Calculated properties

HISS predicts that mercury diiodide (HgI2) (I41/amd) has a computed smallest direct gap of 2.592 eV and a hole mass (harmonic mean over directions) of 0.632 m_e. Measurements on HgI2 (phase not stated) find a hole mass of 1.025 m_e (in the basal plane, polaron mass, at 5 K or lower, cyclotron resonance). Measurements on HgI2 (tetragonal, P42/nmc) find a band gap of 2.13 eV (298 K). LDA gives La6Zn17GaIn6 (C2) a density of states within about 0.4 eV of the Fermi level of 0.429 states/eV per atom. LDA gives TaWNi12Ga2 (I4/mmm) a density of states within about 0.4 eV of the Fermi level of 0.551 states/eV per atom. r²SCAN predicts that Al5InGa2Sb4As4 (P1) has a volume of 27.3 Å³/atom. r²SCAN+SOC predicts that Zr2RuGa3 (P63/mmc) has a density of states within about 0.4 eV of the Fermi level of 0.654 states/eV per atom. r²SCAN gives a neutral vacancy on the Rb sublattice in CsRbAgSb (P21/m) (simulation box of 32 atoms) a net spin moment of the cell of 1 μB and a largest spin moment on one atom of 0.083 μB. AM05 predicts that Bi at the Si position in dipalladium silicide (Pd2Si) (Fm-3m) (sublattice concentration 1/8) (remark: doubtful: it includes the strain energy of another functional's geometry) has a substitution energy of 2.72 eV. GW (G0W0@PBE) predicts that a (010) film of KLi2Sb (about 14 Å thick (on the ordered crystal's own axes), with In for the outermost Li) has a computed band gap of 1.57 eV. r²SCAN predicts that the (100) surface plane of CrB-type LaGa (Cmcm) (6.7 Å thick) has a work function of 3.19 eV. r²SCAN predicts that Zn at the Ga position in Zr4GaSb (P4/mcc) (sublattice concentration 1/4) has a density of states within about 0.4 eV of the Fermi level of 0.687 states/eV per atom. r²SCAN+SOC predicts that a neutral vacancy on the Ru sublattice in V3Ru (Fm-3m) (simulation box of 32 atoms) has a density of states within about 0.4 eV of the Fermi level of 0.892 states/eV per atom. PET-MAD-S 1.6 (machine-learned potential) predicts that Pt8Ge (I4/mmm) (remark: without LO-TO splitting) has a top optical phonon of 171 cm-1. PBEsol predicts that CuNiAl4Ru4 (P4/m) has an energy of formation of -0.44 eV/atom. optB88-vdW predicts that the (11-20) surface plane of Al4NP3 (R3m) (7.4 Å thick) (remark: doubtful: it includes the strain energy of another functional's geometry) has a surface energy of 0.77 J/m2. BLYP predicts that the (110) surface plane of Ir5Rh (Amm2) (4.6 Å thick) has a computed band gap of 0.00 eV. HSE06 predicts that a neutral H interstitial in Ba4SrAu2O8 (I4/mmm) (60-atom cell) has a computed widest gap near the Fermi level of 2.940 eV and a computed gap between filled and empty levels of 0.000 eV. PET-MAD-S 1.6 (machine-learned potential) predicts that Ca4Ag2InGa (R-3m) (remark: without LO-TO splitting) has a top optical phonon of 188 cm-1. PBEsol+D3 predicts that Cl at the S position in CsSnTe2S (P-1) (sublattice concentration 1/6) (remark: doubtful: it includes the strain energy of another functional's geometry) has a substitution energy of -0.69 eV. vdW-DF2 predicts that SnGeSSe3 (Cm) (remark: doubtful: it includes the strain energy of another functional's geometry) has an energy of formation of -0.05 eV/atom. PBEsol gives the (010) surface plane of CoCu7 (P21/m) (3.7 Å thick) (remark: doubtful: the result may have an error that comes from the set-up or the analysis) a largest spin moment on one atom of 1.775 μB. PET-MAD-S 1.6 (machine-learned potential) predicts that La3IrPt2 (C2/m) has a volume of 25.8 Å³/atom. WC predicts that BaCa2Br6 (P-31m) has a mean electron mass of 0.35 m_e. r²SCAN gives the neutral Cs self-interstitial in Cs2BiCl5 (I4mm) (simulation box of 32 atoms) a net spin moment of the cell of 1 μB and a largest spin moment on one atom of 0.358 μB. r²SCAN+SOC predicts that the (100) surface plane of LaPdZnGa2 (I-4m2) (6.5 Å thick) has a work function of 3.67 eV. r²SCAN predicts that rocksalt tin monoarsenide has a lattice constant a of 5.751 Å, a density of 6.762 g/cm³, a mean distance to the nearest neighbour of 2.875 Å and a shortest distance between two atoms of 2.875 Å. Measurements on it find a = 5.725 Å (NaCl-type, diffraction). DD-PBE0 gives a neutral vacancy on the S sublattice (site 3 of 3) in La3CdAlS7 (P63) (simulation box of 24 atoms) a computed widest gap near the Fermi level of 2.018 eV and a computed gap between filled and empty levels of 2.018 eV. r²SCAN predicts that the (11-20) surface of MgGeSb2 (P3m1) (6.6 Å film) has a surface energy of 0.35 J/m2. PBEsol predicts that CaLa (P4/nmm) has a volume of 37.4 Å³/atom. r²SCAN+rVV10 gives the (100) surface of MnFe2Ni3 (C2/m) (14.9 Å film) a work function of 4.17 eV. PET-MAD-S 1.6 (machine-learned potential) gives Sc3BiS6 (P21/m) a lowest optical phonon at the zone centre (negative if imaginary) of 33.94 cm⁻¹. r²SCAN gives the (001) surface of Au4Si (C2221) (11.7 Å film) a density of states within about 0.2 eV of the Fermi level of 0.291 states/eV per atom. BLYP gives the (010) surface of Si2C (P2/m) (7.7 Å film) a density of states within about 0.2 eV of the Fermi level of 0.290 states/eV per atom.